Computed values

r2SCAN meta-GGA run on C5Ni2U4(111) surface in Pmmm finished: surface energy = 1.42 J/m2
HSE06 hybrid DFT run on ordered Ge0.25Si0.75O2 in Immm finished: calculated least direct gap = 6.05 eV, calculated band gap with spin-orbit coupling = 6.05 eV
r2SCAN meta-GGA run on B4Y in P4/mbm finished: elongation of the equilibrium shape = 1, flatness of the equilibrium shape = 1.08, mean surface energy of the equilibrium shape = 2.087 J/m², formation energy of a 5 nm particle = -0.490 eV per atom, sphericity of the equilibrium shape = 0.93
r2SCAN meta-GGA run on Ge5Pt2(30-1) surface in C2/c finished: surface energy = 0.73 J/m2
r2SCAN meta-GGA run on CGa2Mn6 in Fm-3m finished: largest atomic moment = 3.04 μB, magnetisation = 0.00 T, size of the spin polarisation at Fermi level = 0.00 %, lead of parallel spins over the best other order = -51 meV per magnetic atom
r2SCAN meta-GGA run on AuGaLi in P-6m2 finished: net magnetic moment = 0.00 μB/atom
G0W0@r2SCAN (with r2SCAN's spin-orbit coupling added) run on Ag2MgS4Si in I-42m finished: calculated least direct gap by G0W0 with spin-orbit coupling = 3.01 eV, calculated excess of the least direct gap over the band gap by G0W0 with spin-orbit coupling = 0.03 eV
r2SCAN+rVV10 run on Ga3RuSm3 in C2/m finished: elongation of the equilibrium shape = 1.05, flatness of the equilibrium shape = 1.266, share of the equilibrium shape on its main form of face = 28 %, mean surface energy of the equilibrium shape = 1.27 J/m², formation energy of a 5 nm particle = -0.419 eV per atom, sphericity of the equilibrium shape = 0.92
r2SCAN+rVV10 run on CaO12Sr3Ti4 in C2 finished: net magnetic moment = 0.00 μB/atom
r2SCAN, for its lowest face run on Ge4Hf5 in Pnma finished: surface energy = 1.56 J/m², work function = 4.91 eV
DFT-LDA run on AlLu2Ni2 in Immm finished: net magnetic moment = 0.00 μB/atom
r2SCAN+D4 run on Se3Zr in P2_1/m finished: density = 5.59 g/cm³, energy above competing phases = -58 meV/atom
r2SCAN meta-GGA run on Cu2InZr2(110) surface in P4_2/mnm finished: surface energy = 1.84 J/m2
DFT (PBEsol) run on Ni3SiZr2(21-30) surface in P6_3/mmc, spin-unpolarized finished: surface energy = 2.35 J/m2
r2SCAN meta-GGA run on 2H-BaNiO3(10-10) surface in P6_3/mmc, slab: large finished: adsorption energy of H by r2SCAN = -0.89 eV
r2SCAN meta-GGA run on BaLi2S2 in P-3m1 finished: volume = 22.8 Å³/atom
r2SCAN meta-GGA run on LuO3Pr perovskite finished: bulk modulus = 158 GPa
r2SCAN meta-GGA run on WGeAs in C2/m, (110) surface finished: work function = 4.97 eV
r2SCAN meta-GGA run on B6Co21Cr2 in Fm-3m finished: bulk modulus = 207 GPa
HSE06 hybrid DFT run on orthorhombic perovskite CaO3Ti finished: volume = 11.1 Å³/atom; vs experiment: volume = 11.18 Å³/atom (diffraction)
r2SCAN, against HSE06's band edges run on Bi2Mo3O12 in P21/c, interstitial Ag finished: defect's donor level, below the conduction-band bottom = 0.44 eV, defect's acceptor level, above the valence-band top = 3.25 eV, defect's deepest level, from the nearer band edge = 0.62 eV
r2SCAN meta-GGA run on YWO4 in Cmmm finished: volume = 13.0 Å³/atom
r2SCAN+rVV10 run on BaPt in P63/mmc, (10-10) surface finished: surface energy = 0.74 J/m2
r2SCAN meta-GGA run on TiW3 in Fm-3m, Si_{i} finished: binding energy of one added Si atom = -4.42 eV, volume that one added Si atom takes up = 20.6 Å³, change of the cell's net moment with one Si atom added = 0.00 μB